Simulation summary

Co4HfZrSi4 (P4/mmm) | r2SCAN meta-GGA | theoretical band gap 0.00 eV
Ag2Ni3Sn2 (C2/m), [010] axis strained uniaxially by -0.75% | rSCAN | electronic density of states near the Fermi level (within about 0.2 eV) 0.562 states/eV per atom | E_strained − E_unstrained 0.190 meV per atom | longitudinal stress in uniaxial tension (+) or compression (−) -0.554 GPa
Li2HfTeO6 (R3) | MACE-MPA-0+D3(BJ) (machine-learned potential) | elastic stiffness constant C44 111.2 GPa | Voigt-Reuss-Hill Poisson ratio ν_VRH 0.213 | speed of sound (longitudinal, polycrystalline) 6.228 km/s | polycrystalline transverse sound velocity 3.761 km/s | Debye characteristic temperature from elastic data 560.7 K
GeC4Si3 (P3m1), under 10 GPa pressure | DFT (PBE) | lattice constant a 3.083 Å | c 10.36 Å | density 3.992 g/cc | ⟨dNN⟩ 1.811 Å | minimum first-shell distance around Si 1.854 Å | maximum first-shell Si–neighbour separation r_max 1.895 Å
zinc-blende GaP (F-43m), -2% biaxial strain in the (110) plane | GW (G0W0@PBE) | theoretical band gap 1.73 eV; vs measured: unstrained GaP (F-43m): band gap = 2.26 eV (300 K)
Ag2CuSn (P21/m), -1.5% biaxial strain in the (010) plane | r2SCAN meta-GGA | maximum first-shell Sn–neighbour separation r_max 3.247 Å | lattice strain perpendicular to the (010) planes 1.710 %
Al5P4As (I-4) | r2SCAN meta-GGA | minimum optical phonon frequency ω_min at the Γ point (imaginary modes negative) 148.5 1/cm | mean electronic dielectric constant ε∞ 7.503 | n∞ (orientational average) 2.739
BaTiO3 (Amm2) | rigid-ion Morse (force field) (remark: doubtful) | volume 12.8 Å³/atom; vs measured: volume = 12.87 Å³/atom (diffraction)
Mg3ZnCd2S3Se3 (Cm), [010] axis strained uniaxially by -3% | r2SCAN meta-GGA | lattice constant a 7.225 Å | b 12.00 Å | c 7.205 Å | density 3.954 g/cc | ⟨dNN⟩ 2.451 Å | minimum first-shell distance around S 2.353 Å
KBiTe2 (R-3m), +0.8% biaxial strain parallel to (0001) | DFT (PBE) (remark: doubtful) | mean electronic dielectric constant ε∞ 11.44 | n∞ (orientational average) 3.383
InGaZnO4 (R3m), -3% uniaxial strain along [0001] | DFT-LDA | average Poisson strain 1.040 %
HfZrN (Cmmm), uniaxial strain ∥ [010]: +2%, transverse dimensions constant | PET-OMat-S (machine-learned potential) | minimum optical phonon frequency ω_min at the Γ point (imaginary modes negative) -87.27 1/cm